First-principles data

Task: estimate the rVV10 result for HfNbN2 (space group P-6m2) (3 + 3 superlattice).
Answer: mean atomic volume 11.6 Å^3/atom

Q: What does BLYP give for ScIn3GaN5 (space group R3m, #160)?
A: The mean atomic volume is 15.7 Å^3/atom.

Task: estimate the mBEEF result for IrPt3Rh4 (space group R-3m, #166) (at 4.5 GPa).
Answer: mean atomic volume 13.7 Å^3/atom

Q: What does SevenNet-l3i5 (machine-learned potential) give for CdHg4SeTe4 (space group R3m, #160)?
A: The mean atomic volume is 35.6 Å^3/atom.

Q: What does optB88-vdW give for perovskite KZnF3 (space group Pm-3m)?
A: The mean atomic volume is 13.8 Å^3/atom.
Measurements on it find a volume of 13.29 Å³/atom (diffraction).

Q: What does DFT (r2SCAN) give for tetragonal perovskite PbTiO3 (-2.4% uniaxial strain along [100])?
A: The mean atomic volume is 13.3 Å^3/atom.
In experiments on unstrained PbTiO3 (P4mm), the volume is 12.63 Å³/atom (diffraction).

Q: What does BEEF-vdW give for Zr3NbPd8 (space group C2/m, #12)?
A: The mean atomic volume is 17.4 Å^3/atom.

Task: estimate the DFT (r2SCAN) result for CsSbCl6 (space group R-3, #148) (-2.4% biaxial strain in the (0001) plane).
Answer: mean atomic volume 29.6 Å^3/atom

Q: What does HSEsol give for Mg2CdZn2Te5 (space group I-4m2, #119)?
A: The mean atomic volume is 31.1 Å^3/atom.

Q: What does DFT (PBEsol) give for B33 HfNi?
A: The mean atomic volume is 15.7 Å^3/atom.

Task: estimate the MACE-MPA-0 (machine-learned potential) result for AgGaI4 (space group I-4, #82).
Answer: mean atomic volume 45.1 Å^3/atom

Q: What does r2SCAN+D3(BJ) give for MgVBr4 (space group P2/m)?
A: The mean atomic volume is 26.0 Å^3/atom.

Task: estimate the PET-OMAD-S (machine-learned potential) result for CdMg3O4 (space group Cmmm, #65).
Answer: mean atomic volume 10.4 Å^3/atom

Q: What does r2SCAN+rVV10 give for GeNb3C3Sn (space group Pmm2, #25) (+1.5% biaxial strain in the (001) plane)?
A: The mean atomic volume is 17.0 Å^3/atom.

Task: estimate the DFT (r2SCAN) result for Sr2Pd (space group Fm-3m, #225).
Answer: mean atomic volume 34.5 Å^3/atom

Task: estimate the PET-OMat-S (machine-learned potential) result for In4BP2As3 (space group R3m, #160).
Answer: mean atomic volume 25.2 Å^3/atom

Q: What does OFR2 give for TiWCoCu (space group Pmmm, #47) (+2% uniaxial strain along [001])?
A: The mean atomic volume is 13.1 Å^3/atom.

Q: What does DFT (LDA) give for Si5C (space group Imm2) (at 4.5 GPa)?
A: The mean atomic volume is 15.4 Å^3/atom.

Task: estimate the DFT (r2SCAN) result for HgZn2In2O6 (space group R3m).
Answer: mean atomic volume 13.6 Å^3/atom

Q: What does hybrid DFT (HSE06) give for CsErTe2 (space group R-3m, #166) (remark: not the ground state)?
A: The mean atomic volume is 39.2 Å^3/atom.

Task: estimate the PET-OMAD-S (machine-learned potential) result for SrLaSi2 (space group Cmcm, #63).
Answer: mean atomic volume 26.1 Å^3/atom

Q: What does SevenNet-0 (machine-learned potential) give for LaMn2AlGaC (space group P4mm, #99)?
A: The mean atomic volume is 15.1 Å^3/atom.

Task: estimate the vdW-DF-cx result for hexagonal Y2O3 (space group P-3m1, #164).
Answer: mean atomic volume 13.4 Å^3/atom
In experiments on Y2O3 (Ia-3), the volume is 14.87 Å³/atom (diffraction).

Q: What does AM05 give for PdAg (space group Pmmn)?
A: The mean atomic volume is 15.5 Å^3/atom.

Q: What does SevenNet-l3i5 (machine-learned potential) give for CsWBr6 (space group R-3m, #166) (+4.5% biaxial strain in the (0001) plane)?
A: The mean atomic volume is 41.3 Å^3/atom.

Task: estimate the SevenNet-0 (machine-learned potential) result for MnCo4Ga3 (space group R-3m, #166) (-1.2% biaxial strain in the (0001) plane).
Answer: mean atomic volume 11.7 Å^3/atom

Task: estimate the DFT (r2SCAN) result for Mg5Ga (space group R32).
Answer: mean atomic volume 21.1 Å^3/atom

Task: estimate the DFT (PBEsol) result for TiPdSi (space group P-6m2, #187).
Answer: mean atomic volume 14.4 Å^3/atom

Q: What does hybrid DFT (HSE06) give for Cd5HgSe4Te2 (space group P3m1, #156) (+4.5% uniaxial strain along [11-20])?
A: The mean atomic volume is 31.5 Å^3/atom.

Task: estimate the hybrid DFT (HSE06) result for SrIn2SnO6 (space group R3).
Answer: mean atomic volume 13.5 Å^3/atom

Task: estimate the DFT (LDA) result for Al4PN2Sb (space group Pm).
Answer: mean atomic volume 15.2 Å^3/atom

Task: estimate the DFT (LDA) result for Fe3As2 (space group P-3m1, #164).
Answer: mean atomic volume 12.4 Å^3/atom